* α-nickel(II) sulfide, external pressure of 15 GPa: LDA volume 11.6 Å³ per atom [observed: NiS (P63/mmc) at ambient pressure: volume = 13.60 Å³/atom (diffraction)]
* KYS2 (R-3m): PET-OMAD-S (machine-learned potential) volume 25.0 Å³ per atom [observed: volume = 25.54 Å³/atom (293 K, diffraction)]
* GaAl2SbP2 (P3m1): WC volume 23.4 Å³ per atom
* zinc blende cadmium selenide (F-43m): vdW-DF-C09 volume 28.5 Å³ per atom [observed: CdSe (P63mc): volume = 28.05 Å³/atom (diffraction)]
* L12 YPt3 (Pm-3m): PET-MAD-S 1.6 (machine-learned potential) volume 17.3 Å³ per atom [observed: volume = 16.93 Å³/atom (diffraction)]
* α-Ti (P63/mmc): GFN1-xTB (tight binding) volume 18.2 Å³ per atom [observed: volume = 17.64 Å³/atom (diffraction)]
* HfZr3N4 (I4/mmm): r²SCAN volume 11.9 Å³ per atom
* LuRu2Si2 (I4/mmm): GGA-PBEsol volume 15.9 Å³ per atom [observed: volume = 16.11 Å³/atom (diffraction)]
* LaLiGe (P63mc): r²SCAN volume 23.6 Å³ per atom
* HgTe (mercury telluride) (F-43m): LDA volume 33.2 Å³ per atom [observed: volume = 33.50 Å³/atom (diffraction)]
* GaAlN2 (R-3m): PBE+D3(BJ) volume 8.9 Å³ per atom
* LaYCu2O4 (P2/m): MACE-MPA-0 (machine-learned potential) volume 17.1 Å³ per atom
* Be2C (beryllium carbide) (Fm-3m), external pressure of 20 GPa: PET-OMAD-S (machine-learned potential) volume 6.1 Å³ per atom [observed: Be2C (Fm-3m) at ambient pressure: volume = 6.77 Å³/atom (diffraction)]
* SiC (silicon carbide) (P-6m2), ε_biax = -1.5% in the (0001) plane: r2SCAN+rVV10 volume 13.6 Å³ per atom [observed: unstrained SiC (R3m): volume = 10.35 Å³/atom (diffraction)]
* Al3GaP4 (P-43m): GFN1-xTB (tight binding) volume 21.6 Å³ per atom
* theta-tantalum nitride, uniaxially strained by +1.5% along [0001]: r²SCAN volume 10.9 Å³ per atom [observed: unstrained TaN (P-6m2): volume = 10.78 Å³/atom (diffraction)]